Benchmark for C10H8BCl2N2 (P-1)

Volume: experiment: 11.18 Å³/atom (100 K, diffraction) | calculated: r²SCAN+rVV10 10.76 Å³/atom; r²SCAN+D3(BJ) 10.86 Å³/atom; PET-MAD-S 1.6+D3(BJ) (machine-learned potential) 11.28 Å³/atom; DFT-LDA 10.07 Å³/atom; rVV10 10.83 Å³/atom; HSE06+D3 11.17 Å³/atom; BEEF-vdW 12.3 Å³/atom; PET-OMat-S+D3(BJ) (machine-learned potential) 11.04 Å³/atom; r²SCAN+D3(BJ)-ATM 10.98 Å³/atom